Compound	Symmetry	Method	Remark	Result	measured
alpha-lithium orthoborate	-	HSE06+D3	-	lattice parameter along the a axis 3.168 angstrom; b-axis lattice constant 9.030 angstrom; c-axis lattice parameter 8.169 angstrom; β angle 100.64 deg	-
zirconium triselenide (ZrSe3)	P2_1/m	B3LYP	it relaxed far from the starting structure	atomic volume 38.3 Å³ per atom	volume = 23.89 Å³/atom (diffraction)